HSE gives Ca3EuTi4O12 (Pm) a calculated band gap of 0.4 eV.
r²SCAN+rVV10 predicts that LiTlAgCl5 (C2/c, No. 15) has a calculated band gap of 1.3 eV.
HSE predicts that HfVS4 (C2/m, No. 12) has a calculated band gap of 0.4 eV.
HSE gives Ba5Gd8Zn4O21 (I4/m, No. 87) a calculated band gap of 4.7 eV.
HSE predicts that Li2Y2PaSe6 (C2/m, No. 12) has a calculated band gap of 1.8 eV.
r²SCAN predicts that V2CoPd9 (P4/mmm, No. 123) has a calculated band gap of 0.0 eV.
r²SCAN+rVV10 predicts that ordered SnSe0.2S0.8 (C2/m, No. 12) has a calculated band gap of 0.0 eV. Experimentally, SnSe0.2S0.8 (alloy, orthorhombic, Pnma) has a smallest direct gap of 1.2 eV (film, UV-Vis transmission).
HSE gives Sr2MnZrS5 (Cmc21, No. 36) a calculated band gap of 1.7 eV.